{"compound": "tetragonal Sc2Co", "space_group": "I4/mcm", "experiment": "formation enthalpy = -80.09 kJ/mol (powder, direct synthesis calorimetry)", "method": "r²SCAN", "formation energy [eV per atom]": -0.13}
{"compound": "inverse spinel NiFe2O4", "space_group": "Imma", "method": "GGA-PBEsol", "cell length a [angstrom]": 5.782, "cell parameter along the b axis [angstrom]": 5.850, "unit-cell parameter c [angstrom]": 8.157}
{"compound": "orthorhombic Cr3B4", "space_group": "Immm", "system": "on the r2SCAN structure", "method": "RPA", "atomization energy per atom [eV per atom]": 5.16}
{"compound": "hauerite (manganese disulfide)", "space_group": "Pa-3", "method": "revTPSS", "elastic stiffness coefficient c33 [GPa]": 116, "elastic stiffness coefficient c44 [GPa]": 34.7, "elastic stiffness coefficient c66 [GPa]": 34.7}